First-principles data

ZrSe in P63/mmc by DFT (LDA) => V/N 19.0 Å³/atom
VCo₂Ge (vanadium cobalt germanide) in Fm3̄m by SevenNet-0 (machine-learned potential) => V/N 12.1 Å³/atom
KAuS5 in Ibam by DFT-PBE => V/N 27.8 Å³/atom; vs measured: volume = 24.59 Å³/atom (diffraction)
intermetallic MgPd₂In in Fm3̄m by PET-OMat-S (machine-learned potential) => V/N 17.1 Å³/atom
B2 TiAl in Pm-3m by PET-OMat-S (machine-learned potential) => V/N 16.1 Å³/atom
intermetallic LaY in P6̄m2 by SCAN => V/N 35.2 Å³/atom
Ti8C5 in R-3m, +1.5% biaxial strain in the (0001) plane by DFT-r2SCAN => V/N 12.7 Å³/atom
In3Al5N8 in P3m1 by PET-OMat-S (machine-learned potential) => V/N 12.6 Å³/atom
ordered Mg₂Ge₀.₅Si₀.₅O₄ in P3m1 by DFT-PBEsol => V/N 10.7 Å³/atom
ordered Ta₀.₅Nb₀.₅C in P6̄, at 8 GPa by DFT-PBE => V/N 11.8 Å³/atom
Mg2LiGe in F-43m by DFT-PBE => V/N 19.1 Å³/atom
zinc metasilicate in R3m by PBE+D3(BJ) => V/N 10.6 Å³/atom; vs measured: ZnSiO3 (C2/c): volume = 11.05 Å³/atom (diffraction)
Sr₃ZrHf₂O₉ (strontium zirconium hafnium oxide) in P4/mmm by DFT-PBE => V/N 14.4 Å³/atom
Sn5CuO6 in Pm by PBE+D3(BJ) => V/N 17.2 Å³/atom
colquiriite LiCAF, +1.5% biaxial strain in the (0001) plane by PET-OMat-S (machine-learned potential) => V/N 12.3 Å³/atom; vs measured: unstrained LiCaAlF6 (P-31c): volume = 11.63 Å³/atom (diffraction)
Hf₂TiN₃ (hafnium titanium nitride) in C2/m, Immm order by DFT-PBE => V/N 11.1 Å³/atom
palladium monosilicide in Pm3̄m, at 1.5 GPa by DFT-PBEsol => V/N 13.7 Å³/atom; vs measured: PdSi (Pnma) at ambient pressure: volume = 14.51 Å³/atom (diffraction)
2H-AuAlO₂ by PBEsol+D3(BJ) => V/N 11.0 Å³/atom
ordered BeZn₀.₅Cd₀.₅O₂ in Pm, -1.5% uniaxial strain along [100] by DFT-PBEsol => V/N 9.7 Å³/atom
ZrGeO4 in P-4m2 by DFT-r2SCAN => V/N 10.7 Å³/atom; vs measured: ZrGeO4 (I41/a): volume = 10.41 Å³/atom (diffraction)
CdZnS2 in P3m1, at 6 GPa by DFT-PBE => V/N 21.1 Å³/atom
Nd₂GaScO₆ (neodymium gallium scandium oxide) in P4/mmm, at 10 GPa by MACE-MPA-0 (machine-learned potential) => V/N 11.9 Å³/atom
Ca3PCl3 in Pm-3m by PET-MAD-S 1.6 (machine-learned potential) => V/N 26.3 Å³/atom; vs measured: volume = 26.22 Å³/atom (diffraction)
hexagonal Li3P in P63/mmc, +1% biaxial strain in the (0001) plane by PBE+D3 => V/N 14.2 Å³/atom; vs measured: unstrained Li3P (P63/mmc): volume = 14.63 Å³/atom (167 K, diffraction)
ZrGeSi4N8 in R3m by DFT (LDA) => V/N 9.3 Å³/atom
ordered Al₀.₅Ga₀.₅P₀.₅As₀.₅ in C2 by GFN1-xTB (tight binding) => V/N 22.2 Å³/atom
intermetallic MnFe₄Co₂ in Fmm2, -0.8% biaxial strain in the (001) plane by MACE-MPA-0 (machine-learned potential) => V/N 11.4 Å³/atom
ZrTaSi2 in P21/m by DFT-PBEsol => V/N 16.0 Å³/atom
SrPd₂As₂ (strontium palladium arsenide) in I4/mmm by PET-MAD-S 1.6 (machine-learned potential) => V/N 19.9 Å³/atom
stannite-type copper cadmium tin selenide by DFT-r2SCAN => V/N 24.6 Å³/atom; vs measured: volume = 24.26 Å³/atom (diffraction)
CoNiCu in I4mm by DFT (LDA) => V/N 10.3 Å³/atom
YBi₂O₄Cl in P4/mmm, +2.25% uniaxial strain along [001] by revTPSS => V/N 16.9 Å³/atom; vs measured: unstrained YBi2O4Cl (P4/mmm): volume = 16.46 Å³/atom (diffraction)